First-principles data

| crystal | space group | measured | theory | theoretical band gap [eV] |
|---|---|---|---|---|
| PbBrCl | R-3m, #166 | - | DFT-HSE06 | 3.48 |
| BiCuW2O8 | P-1, #2 | smallest direct gap = 1.95 eV (triclinic, powder, UV-vis absorption) | DFT-HSE06 | 2.37 |